Simulation summary

When the (0001) surface of corundum-type In2O3 (R-3c) (7.3 Å film) is calculated with DFT (PBE) (remark: doubtful: it includes the strain energy of another functional's geometry), the surface formation energy is 1.2 J/m^2.
We ran vdW-DF-C09 on Hf3TiSe8 (C2/m) (remark: doubtful: the cell's symmetry or starting geometry may have kept it from a lower structure) and found that its calculated band gap Eg is 0.0 eV.
We ran DFT-LDA on beta-LiGaO₂ (100) (8.1 Å film) and found that its CBM depth below vacuum is 4.1 eV.
When ordered W₀.₅Mo₀.₅N (112̄0) (P3m1, trigonal) (4.4 Å film) is calculated with PET-MAD-S 1.6 (machine-learned potential), the surface formation energy is 1.4 J/m^2.
We ran HSE06@PBE on wurtzite ZnTe (P6₃mc, hexagonal) and found that its calculated direct band gap is 1.985 eV. As measured, ZnTe (P63mc) has a band gap of 2.3 eV (nanostructure, micro-photoluminescence of single nanowires at room temperature).
When VS2 (P-3m1) is calculated with DFT-LDA, the atomic volume is 15 Å3/atom.
We ran PET-MAD-S 1.6 (machine-learned potential) on Hf₂TiC₃ (P3̄m1, trigonal) and found that its lowest zone-centre optic mode frequency (negative when imaginary) is 108.1 cm^-1.
When a 2D sheet of WSSe (Cm, monoclinic) (2 layers) is calculated with r2SCAN+D3(BJ), the cleavage energy Ecl is 0.5 J/m^2.
When the (110) surface of NaBi (P4/mmm) (12.2 Å film) is calculated with DFT (PBE), the work function Φ is 3.5 eV.
When SrCaIr2O6 (Amm2) is calculated with SevenNet-l3i5 (machine-learned potential), the polycrystalline transverse sound velocity is 2.719 km s⁻¹ and the Debye characteristic temperature from elastic data is 393.9 K.
When substitutional N on the O site (site 2 of 3) in moganite (SiO₂) (4.17% N) is calculated with AM05, the total magnetization of the cell is 1 Bohr magnetons and the highest spin magnetic moment among all atomic sites is 0.703 Bohr magnetons.
We ran DFT (PBE) on Au₂In₃Sn (112̄0) (R3m, rhombohedral) (9.3 Å film) and found that its surface formation energy is 0.6 J/m^2.
When Cd2PI (P3m1) is calculated with revTPSS (remark: doubtful: the gap is so narrow that the bands may be inverted), the electron effective mass m* is 0.09 mₑ.
When a neutral vacant N site (site 5 of 6) in Y₃Sc₂AlN₆ (P3m1, trigonal) (36-atom cell, from the pure elements) is calculated with DFT (PBE), the E_form is 3.2 eV.
We ran DFT (PBEsol) on vacancy-ordered double perovskite Cs₂TiCl₆ (111) (17.6 Å film) and found that its surface formation energy is 0.1 J/m^2.
We ran DFT (PBEsol) on CuO (101) (P4₂/mmc, tetragonal) (10.1 Å film) and found that its electronic DOS in a window of about ±0.2 eV centered on the Fermi energy is 0.592 states/eV per atom.
When reidite (ZrSiO4) (I41/a) is calculated with DFT (PBE), the atomic volume is 10 Å3/atom. Experiment gives it a volume of 9.81 Å³/atom (diffraction).
We ran DFT (PBE) on Ti₆CN₅ (Cmmm, orthorhombic) and found that its bulk modulus B is 274 GPa.
When CaFe₂PAs (I4mm, tetragonal) is calculated with DFT (PBE), the atomic volume is 16 Å3/atom.
When substitutional In on the Ga site (site 1 of 2) in ε-GaSe (1 in 16) is calculated with HSE03, the calculated largest gap near EF is 1.406 eV and the calculated energy separation between the highest filled and lowest empty states is 1.406 eV. Experimentally, undoped GaSe (layered hexagonal, P-6m2) has a band gap of 2.12 eV (77 K).
When ordered Hf₀.₅Zr₀.₅N (112̄0) (P6̄m2, hexagonal) (9.4 Å film) is calculated with DFT (PBE), the electronic DOS in a window of about ±0.2 eV centered on the Fermi energy is 0.512 states/eV per atom.
When InGaSe₃ (R3m, rhombohedral) is calculated with PBE+D4, the atomic volume is 25 Å3/atom.
When substitutional In on the Ag site in AgCuAl₂ (Pmm2, orthorhombic) (12.5% In) is calculated with DFT (PBE), the a-axis lattice constant is 2.904 Å, the length of lattice vector b is 4.278 Å, the c-axis length is 5.051 Å, the average bond length at the dopant site (12 nearest neighbors) is 2.893 Å and the volume change per atom is 2.116 %.
When ordered TaW₁.₅Mo₀.₅ (010) (Cmm2, orthorhombic) (4.5 Å film) is calculated with EAM (force field), the surface formation energy is 2.3 J/m^2.